First-principles data

formula	symmetry	system	experimental value	functional	remark	volume [Å³ per atom]
inverse Heusler Mn2CoSi	-	-	-	DFT-r2SCAN	doubtful	11.2
cubic VPtAl	No. 216	-	-	optB88-vdW	-	17.0
trigonal Ni2In3	No. 164	+2% (11-20) biaxial strain	unstrained Ni2In3 (P-3m1): volume = 17.65 Å³/atom (diffraction)	PET-OMAD-S (machine-learned potential)	-	17.7
orthorhombic InSbS3	No. 36	+2.4% [010] uniaxial strain	-	HSE06+D3(BJ)	-	23.0
monoclinic La2YFe3Si6	No. 12	-	-	DFT-HSE06	-	17.2
Pb2SiS4	Ama2	-	Pb2SiS4 (P21/c): volume = 24.43 Å³/atom (diffraction)	DFT-PBEsol	-	23.9
hexagonal LaAg3Al2	No. 191	-	volume = 20.21 Å³/atom (diffraction)	DFT-r2SCAN	-	20.3
tetragonal Zr5Ru3	No. 123	-0.75% [110] uniaxial strain	-	DFT-r2SCAN	-	18.6
monoclinic NiAgO2	No. 10	-	NiAgO2 (R-3m): volume = 11.45 Å³/atom (diffraction)	DFT-HSE06	-	11.5
triclinic C2ClNO	No. 2	pressurized to 1.5 GPa	-	r²SCAN+D3(BJ)	-	15.2
cubic Ba3MgO	No. 221	-1% (001) biaxial strain	-	DFT-r2SCAN	-	34.8
trigonal MgBe2As2	No. 164	-	-	DFT-PBEsol	-	15.7
AgPd	P4/nmm	2 + 2 superlattice	-	SG4	-	15.5
rhombohedral AgCuF6	No. 148	-1.2% (11-20) biaxial strain	-	DFT-HSE06	-	12.6
tetragonal TaVSi2Sb2	No. 99	-	-	PET-OMat-S (machine-learned potential)	-	17.5
monoclinic ZnAsS3	No. 12	+1.5% (001) biaxial strain	-	r²SCAN+D3(BJ)	-	21.1